First-principles data

According to PBE, ordered In$_{0.5}$Ga$_{0.5}$Te in P2/m has a lattice constant a of 7.411 Å, a lattice constant b of 4.406 Å, a lattice constant c of 10.51 Å, a density of 6.387 g/cm³, a mean distance to the nearest neighbour of 3.001 Å and a β of the conventional cell of 90.49 °.

According to PBEsol, a substitutional Zn impurity at the Ga site in CuPt-ordered In$_{0.5}$Ga$_{0.5}$Sb (biaxially strained by -1.5% in the (0001) plane ({111} in cubic notation), substituted fraction 1/7) has a lattice constant a of 4.400 Å, a lattice constant c of 22.15 Å, a mean distance from the doped site to its 4 nearest neighbours of 2.627 Å and a change in volume per atom of 0.026 %.

According to PBE, the (110) surface of K2NaCl3 in I4/mmm (12.4 Å film) has an electron affinity of 1.43 eV.

At the SevenNet-0 (machine-learned potential) level, Ba3SrZr2O8 in Amm2 shows a volume of 17.1 Å³ per atom.

At the PBE level, the (010) surface plane of Ag$_{2}$O$_{3}$ in Fdd2 (6.5 Å thick film) shows an electron affinity of 6.48 eV.

According to LDA, a neutral N vacancy (site 5 of 8) in Ge$_{2}$SiN$_{4}$ in Pm (simulation box of 28 atoms) has a theoretical widest gap near the Fermi level of 1.087 eV and a theoretical gap between filled and empty levels of 0.000 eV.

According to MACE-MPA-0 (machine-learned potential), Ta$_{2}$V$_{2}$CN$_{3}$ in Fmm2 has a bulk modulus of 293 GPa.

At the PBEsol level, W$_{2}$Pt$_{4}$NiSi$_{5}$ in Pm shows a volume of 14.5 Å³ per atom.

According to rev-vdW-DF2, a sheet of ordered MoS$_{1.5}$Se$_{0.5}$ in Pm (layer count 1) has a mean electron effective mass of 0.53 electron masses.

According to PBE, a sheet of tetragonal FeTe in P4/nmm (2-layer) has a net magnetic moment of 1.02 μB per atom.

According to rev-vdW-DF2, the (010) surface of ZrPtSi2 in Pmn21 (11.5 Å film) has a work function of 3.86 eV.

According to vdW-DF-cx, a substitutional Ti impurity at the Pt site (next to 6 Se) in PtSSe in P3m1 (1-in-8 replacement) (remark: doubtful: it includes the strain energy of another functional's geometry) has a substitution energy of -2.01 eV.

At the rev-vdW-DF2 level, MoSeTe in P63mc shows a mean electron effective mass of 0.53 electron masses.

According to HSE06@PBE, the (0001) surface of lonsdaleite (C) in P63/mmc (6.2 Å film, hydrogen-capped) has an electron affinity of 0.73 eV.

According to optB88-vdW, Ti$_{5}$NbN$_{6}$ in C2/m (remark: doubtful: it includes the strain energy of another functional's geometry) has a formation energy of -1.89 eV per atom.

At the HSE06@PBE level, the (010) surface plane of ordered Sn$_{0.5}$Ge$_{0.5}$Te in Cm (8.6 Å thick film) shows an electron affinity of 3.83 eV.

At the PBEsol level, the (010) surface plane of ordered Hf$_{0.5}$Ti$_{0.5}$N in Pmmn (6.6 Å thick film) shows a mean distance to the nearest neighbour of 2.109 Å, a distance between the film's outermost nuclei of 4.521 Å and a shortest distance between two atoms of 1.997 Å.

According to PBEsol, the (100) surface plane of In$_{3}$NAs$_{2}$ in Imm2 (4.0 Å thick film) has an ionization potential of 5.28 eV.

At the r²SCAN level, the (100) surface plane of ordered Hf$_{0.8}$Zr$_{0.2}$C in C2/m (14.1 Å thick film) shows a work function of 3.81 eV.

According to PBE, normal spinel Zn$_{2}$SnO$_{4}$ has a bulk modulus of 150 GPa. In experiments on it, the bulk modulus is 150 GPa (inverse cubic spinel, 300 K, high-pressure synchrotron powder XRD).

According to LAK, a neutral Ge vacancy (site 1 of 6) in SiGe in Cm (36-atom cell, Ge-rich) (remark: doubtful: it includes the strain energy of another functional's geometry) has a formation energy of 3.56 eV.

According to PBE, A15 Nb$_{3}$Ga in Pm$\bar{3}$n has a density of states within about 0.4 eV of the Fermi level of 1.280 states/eV per atom.

At the PET-OMat-S (machine-learned potential) level, ordered ZnSi$_{0.5}$Ge$_{0.5}$P$_{2}$ in I$\bar{4}$ shows a volume of 19.9 Å³ per atom.

According to PBE, the (11-20) surface of In3PAs2 in P3m1 (6.5 Å film) has a theoretical smallest direct gap of 0.911 eV. In experiments on bulk In3PAs2 (alloy, F-43m), the band gap is 0.7 eV (0 K, transmission edge and photoluminescence).

According to r²SCAN, Ca2TiNbO6 in P4/mmm has a density of states within about 0.4 eV of the Fermi level of 0.204 states/eV per atom.

At the PBEsol level, the (11$\bar{2}$0) surface plane of ordered In$_{0.5}$Al$_{0.5}$P$_{0.5}$Sb$_{0.5}$ in P3m1 (8.5 Å thick film) shows a theoretical band gap of 1.32 eV.

According to PBE, the (110) surface plane of ordered Zr$_{0.5}$Ti$_{0.5}$Si$_{2}$ in C2/m (10.5 Å thick film) has a work function of 3.32 eV.

According to PBE, CoPtAl$_{2}$ in P4/mmm has a lowest optical phonon at the zone centre (negative if imaginary) of 118.3 cm⁻¹.

According to PBE+D3, the (100) surface of SrI2 in Pnma (18.9 Å film) has a theoretical smallest direct gap of 3.841 eV.

At the r²SCAN level, a neutral O interstitial in ordered Ge$_{0.75}$Si$_{0.25}$O$_{2}$ in C2 (supercell size: 24 atoms, reference: pure elements) shows a formation energy of 1.98 eV.

At the LDA level, a sheet of VSnS$_{2}$Se$_{2}$ in Pm (layer count 1) (remark: doubtful) shows a work function of 5.59 eV.

According to MACE-MPA-0 (machine-learned potential), Hf$_{2}$Zr$_{4}$TiNbO$_{16}$ in Imm2 has a volume of 12.7 Å³ per atom.